First-principles data

crystal; space group; system; method; remark; result; measured
C₂INO; P1̄, No. 2; at p = 8 GPa; HSE06+D3; -; "longest C bond length in the first coordination shell 1.200 Å; volumetric strain -34.76 %"; -
YOI; R-3m; -; HSE06+D3(BJ); -; calculated energy gap 3.08 eV; -
Ag2ZnSnTe4; I-4; -; PET-OMat-S (machine-learned potential); -; "VRH shear modulus G 14.14 GPa; isotropic Young's modulus in the Voigt–Reuss–Hill (VRH) scheme 37.70 GPa; stiffness matrix element C11 49.72 GPa; stiffness matrix element C12 32.52 GPa; stiffness matrix element C13 31.89 GPa; stiffness matrix element C33 47.21 GPa"; -
In₃AuO₆; P1̄, No. 2; -; LDA; doubtful: it includes the strain energy of another functional's geometry; formation energy -1.51 eV atom⁻¹; -
BaSrInRh₃O₈; R3m, No. 160; -; SevenNet-l3i5 (machine-learned potential); -; "VRH shear modulus G 15.78 GPa; isotropic Young's modulus in the Voigt–Reuss–Hill (VRH) scheme 44.91 GPa; stiffness matrix element C11 159.2 GPa; stiffness matrix element C12 98.23 GPa; stiffness matrix element C13 55.73 GPa; stiffness matrix element C33 144.6 GPa"; -
RbNiBiF₆; P3, No. 143; -; r2SCAN; -; maximum atom-resolved spin moment 1.746 μ_B; -
HfIrRhNi; Pmmm, No. 47; -; mBEEF; -; "density of states within about 0.2 eV of the Fermi energy 0.763 states/eV per atom; ⟨v_F⟩ 3.833 10⁵ m/s"; -
LuAsO4; I41/amd; at 6 GPa; r2SCAN+SOC; -; calculated minimum direct band gap 4.721 eV; -
YNbO4; Cmcm; -; r2SCAN+D3(BJ); -; volume per atom 15.9 Å³ per atom; YNbO4 (C2/c): volume = 12.36 Å³/atom (diffraction)
V₂W₂CN₃; Pmm2, No. 25; -; PET-OMAD-S (machine-learned potential); without LO-TO splitting; highest phonon wavenumber at q = 0 (without LO–TO splitting) 647 cm^-1; -
CsRb₂Ir₃Se₆; Cm, No. 8; -; PBEsol; doubtful; "mean high-frequency relative permittivity 10.60; zero-frequency electronic refractive index (directional average) 3.256"; -
Nb₂AuC; R3̄m, No. 166; +0.5% isotropic strain within the (101̄0) plane; MACE-MPA-0 (machine-learned potential); -; volume per atom 15.3 Å³ per atom; -
Li₃Lu₂ScTe₆; P3̄1m, No. 162; -; r2SCAN+D3(BJ)-ATM; -; "mean high-frequency relative permittivity 8.546; zero-frequency electronic refractive index (directional average) 2.923"; -
calcium fluoride (CaF₂); Fm3̄m, No. 225; +3.38% [110]/[001] shear strain; r2SCAN; -; calculated energy gap 8.03 eV; unstrained CaF2 (Fm-3m): band gap = 12.0 eV (approximate value)
MgHgTe2; I-42d; -; HSE06; -; conduction-band effective mass 0.12 m0; -
Ba₃Bi₂O₅Se; P4/mmm, No. 123; -; PBEsol; doubtful: the cell is unstable against strain in DFT; "stiffness matrix element C11 171.3 GPa; stiffness matrix element C12 38.17 GPa; stiffness matrix element C13 26.04 GPa; stiffness matrix element C33 95.85 GPa; stiffness matrix element C44 -13.84 GPa"; -